Formula & Symmetry & Case & experiment & Theory & Remark & Result \\
\hline
ordered MoS$_{0.75}$Se$_{0.75}$Te$_{0.5}$ & No. 6 & - & - & HSE06 & - & computed smallest direct gap 1.475 eV \\
Mg3FeF8 & Cmmm & - & - & MACE-MPA-0 (machine-learned potential) & - & bulk modulus 87 GPa \\
Ba3ZrTi2O9 & Cmm2 & at 10 GPa & - & PBEsol & - & longest distance from Ba to its first shell of neighbours 2.893 Å; change in volume -5.818 % \\
beta-quartz GeO$_{2}$ & - & - & - & PBE & doubtful & hole mass (harmonic mean over directions) 3.572 m_e \\
Fe2Co3Ag3 & P4mm & - & - & LDA & - & density of states within about 0.2 eV of the Fermi level 0.790 states/eV per atom; largest spin moment on one atom 2.737 μB \\
Al$_{2}$Ga$_{2}$B$_{3}$As$_{7}$ & No. 119 & - & - & PBEsol & - & energy of formation -0.04 eV/atom \\
CuCl & No. 129 & - & CuCl (F-43m): highest zone-centre phonon 166 cm⁻¹ (4.2 K, inelastic neutron scattering) & PBE+D3(BJ) & without LO-TO splitting & top optical phonon 249 cm-1 \\
R-Nb$_{2}$O$_{5}$ & - & -1% uniaxial strain along [100] & unstrained Nb2O5 (orthorhombic, Pbam): band gap 3.5 eV & rSCAN & - & computed smallest direct gap 3.349 eV \\